Computed values

OFR2 gives BaS3 (Aea2) a volume of 27.3 Å^3/atom. Experimentally, BaS3 (P21212) has a volume of 24.16 Å³/atom (diffraction).

rev-vdW-DF2 predicts that LaAl3 (Pmmn) (remark: doubtful: it includes the strain energy of another functional's geometry) has an enthalpy of formation of -0.42 eV/atom. In experiments on LaAl3 (P63/mmc), the formation enthalpy is -176 kJ/mol (powder, direct calorimetry).

DFT-r2SCAN predicts that GaZnCu6 (P-6m2) has a resistivity ρ at 300 K of 4.5 micro-ohm cm.

DFT-HSE06 predicts that AlGa2BN4 (P-42m) (+1.5% biaxial strain in the (001) plane, other dimensions held) has a computed Eg of 4.07 eV.

WC predicts that HgHf5 (P4/mmm) has an average DOS within approximately ±0.2 eV of the Fermi level of 1.198 states/eV per atom.

PET-OMat-S (machine-learned potential) gives InMg2Rh3 (P4/mmm) a volume of 15.8 Å^3/atom.

DFT-HSE06 gives Ir3Rb2CsS6 (Cm) (-1% biaxial strain in the (001) plane) (remark: without LO-TO splitting) a highest phonon wavenumber at q = 0 (without LO–TO splitting) of 379 1/cm.

AM05 predicts that Al3WTi2 (Cmmm) has an enthalpy of formation of -0.31 eV/atom.

TM predicts that Ag3LiI4 (I-42m) (+3% biaxial strain in the (001) plane) has a computed Eg of 1.99 eV.

DFT-r2SCAN predicts that PbHf3O8 (Immm) (-3% biaxial strain in the (001) plane) has a mean high-frequency relative permittivity of 4.629 and a n∞ (orientational average) of 2.151.

DFT-r2SCAN gives CuHf4Sc (P4/mmm) an enthalpy of formation of -0.03 eV/atom.

DFT-r2SCAN gives AuCs3Cl2 (I4/mmm) (remark: without LO-TO splitting) a highest phonon wavenumber at q = 0 (without LO–TO splitting) of 114 1/cm.